DFT results

compound, symmetry, case, functional, result, experiment
MnRuAs, P-62m, -1.5% biaxial strain in the (0001) plane, PBEsol, lattice constant a 6.345 Å; lattice constant c 3.635 Å; density 9.077 g/cm³; mean distance to the nearest neighbour 2.467 Å; shortest distance from Ru to its first shell of neighbours 2.395 Å; longest distance from Ru to its first shell of neighbours 2.441 Å, "unstrained MnRuAs (P-62m): a = 6.516, c = 3.614 Å (diffraction)"
SnSiO4, C2, -, PBE, lattice constant a 5.320 Å; lattice constant b 9.429 Å; lattice constant c 9.003 Å; density 3.101 g/cm³; mean distance to the nearest neighbour 1.708 Å; β of the conventional cell 90.90 °, -
rock-salt BaO, Fm-3m, -, PBE, lattice constant a 5.572 Å; density 5.886 g/cm³; mean distance to the nearest neighbour 2.786 Å; shortest distance from Ba to another atom 2.786 Å, "a = 5.539 Å (NaCl type, 298 K), density 5.992 g/cm³"
L12 AuCu3, Pm-3m, -, PBEsol, lattice constant a 3.713 Å; density 12.57 g/cm³; mean distance to the nearest neighbour 2.626 Å; shortest distance from Au to its first shell of neighbours 2.626 Å; longest distance from Au to its first shell of neighbours 2.626 Å, "a = 3.747 Å (L1_2, ordered)"
Ge2BiSb3S8, C222, -, PBE, lattice constant a 7.816 Å; lattice constant b 10.93 Å; lattice constant c 7.820 Å; density 4.853 g/cm³; mean distance to the nearest neighbour 2.738 Å, -
NaBeAs, P63/mmc, -, PBE, lattice constant a 3.834 Å; lattice constant c 9.015 Å; density 3.095 g/cm³; mean distance to the nearest neighbour 2.529 Å, "a = 3.82, c = 8.948 Å (Ni2In type, X-ray diffraction), density 3.16 g/cm³ (Ni2In type, directly measured density)"
Rb6V2O7, P21/c, -, PBE+U, lattice constant a 6.960 Å; lattice constant b 9.586 Å; lattice constant c 11.85 Å; β of the conventional cell 124.0 °, -
ZrGeSi4N8, Pm, -, PBEsol, lattice constant a 7.859 Å; lattice constant b 3.010 Å; lattice constant c 7.887 Å; density 3.909 g/cm³; mean distance to the nearest neighbour 1.762 Å; β of the conventional cell 117.9 °, -
KNa2Cl3, Immm, -, PBEsol, lattice constant a 4.084 Å; lattice constant b 5.917 Å; lattice constant c 12.37 Å; density 2.127 g/cm³; mean distance to the nearest neighbour 2.822 Å, -
spinel ZnNi2O4, -, +1% biaxial strain in the (111) plane, PBEsol, lattice constant a 8.188 Å; density 5.974 g/cm³; mean distance to the nearest neighbour 1.941 Å; shortest distance from Zn to its first shell of neighbours 1.958 Å; longest distance from Zn to its first shell of neighbours 1.970 Å; strain normal to the (111) plane -0.953 %, -
chalcopyrite cadmium germanium diphosphide, -, -, r2SCAN, lattice constant a 5.761 Å; lattice constant c 10.83 Å; density 4.564 g/cm³; mean distance to the nearest neighbour 2.393 Å, "a = 5.741, c = 10.775 Å (chalcopyrite, 298 K), density 4.48 g/cm³ (chalcopyrite)"
Pd2CoAl, P3m1, at 2.5 GPa, PBEsol, lattice constant a 2.742 Å; lattice constant c 8.149 Å; density 9.347 g/cm³; mean distance to the nearest neighbour 2.490 Å; mean distance from the Pd site to its 12 nearest neighbours 2.709 Å, -
FeCoPdNi, Pmmm, -2% uniaxial strain along [100], PBEsol, lattice constant a 3.488 Å; lattice constant b 3.623 Å; lattice constant c 3.711 Å; density 9.913 g/cm³; mean distance to the nearest neighbour 2.514 Å; shortest distance from Fe to its first shell of neighbours 2.514 Å, -
InGaPSb, R3m, +0.75% biaxial strain in the (0001) plane, PBEsol, lattice constant a 4.271 Å; lattice constant c 20.66 Å; density 5.149 g/cm³; mean distance to the nearest neighbour 2.483 Å; shortest distance from Ga to its first shell of neighbours 2.356 Å; longest distance from Ga to its first shell of neighbours 2.629 Å, -
gamma-tin difluoride, -, +3% uniaxial strain along [001], PBEsol, lattice constant a 5.015 Å; lattice constant c 8.428 Å; density 4.911 g/cm³; mean distance to the nearest neighbour 2.121 Å; shortest distance from F to its first shell of neighbours 2.121 Å; longest distance from F to its first shell of neighbours 2.315 Å, "unstrained SnF2 (monoclinic, C2/c): density 4.875 g/cm³ (single crystal, 293 K, X-ray)"
ScCdInO4, R3m, at 7.5 GPa, PBEsol, lattice constant a 3.398 Å; lattice constant c 27.32 Å; density 6.132 g/cm³; mean distance to the nearest neighbour 2.070 Å, -